rhombohedral Cd2InSbO6 (R3), under uniaxial strain of +1.5% in the [0001] direction by r2SCAN → calculated band gap 1.3 eV
NiAs-type chromium monotelluride by HSE06 → calculated band gap 0.0 eV [experiment: band gap 0 eV (B8_1 (NiAs type), metallic, no gap)]
tetragonal Sc5Co4Sb (P4/mmm) by r2SCAN → calculated band gap 0.0 eV
MgTa2S4 (Imm2), at 4 GPa by PBEsol → cell volume per atom 17 Å^3/atom
hexagonal tungsten diselenide (WSe2) (P-6m2), +3% (0001) biaxial strain by rev-vdW-DF2 → orientationally averaged effective hole mass (harmonic average) 0.818 m0, strain-induced change in total energy 24.09 meV/atom, mean in-plane stress σ∥ (positive = tensile) 5.845 GPa [experiment: WSe2 (1H monolayer, P63/mmc): hole mass 0.4 m_e (monolayer, doped, scanning SET compressibility)]
Mn2Fe3GaS8 (R-3m) by r2SCAN (remark: doubtful: the cell isn't fully relaxed) → calculated band gap 0.2 eV
Pb3HgS4 (P4/mmm) by LDA → density of electronic states g(E) within roughly 0.2 eV on either side of the Fermi level 0.134 states/eV per atom
C6H2Br4 (P21/c), on the lattice of C6H2Cl4 by rVV10 → CBM effective mass 1.75 m0
C12H10Cl2HgN2O4 (P-1) by HSE06+D3 → calculated band gap 3.7 eV
FePtSi (P63/mmc), on the lattice of FeNiSi by PET-OMat-S (machine-learned potential) → single-crystal elastic constant C11 458.1 GPa, single-crystal elastic constant C12 575.2 GPa, single-crystal elastic constant C13 255.2 GPa, single-crystal elastic constant C33 622.8 GPa, single-crystal elastic constant C44 93.06 GPa
trigonal CdHgZn4S6 (P3m1) by MACE-MPA-0+D3(BJ) (machine-learned potential) → cell volume per atom 21 Å^3/atom
monoclinic Zr2CoNiSi2 (C2/m), under uniaxial strain of -0.75% in the [100] direction by r2SCAN → maximum distance from Co to its first-shell neighbors 2.545 Å, average strain perpendicular to the loading direction 0.167 %
LaAu2ZnPb (P4/nmm) by optB88-vdW → density of electronic states g(E) within roughly 0.2 eV on either side of the Fermi level 0.304 states/eV per atom
tetragonal ordered Mg0.25Cd0.25Zn0.5Se (I-4m2) by r2SCAN → cell volume per atom 20 Å^3/atom
monoclinic Ca3RhCu (P2_1/m), +0.8% (100) biaxial strain by r2SCAN → cell volume per atom 25 Å^3/atom
tetragonal Y6Al3O2 (I4/mmm), at the lattice parameters of Y6In3O2 by LDA → calculated band gap 0.0 eV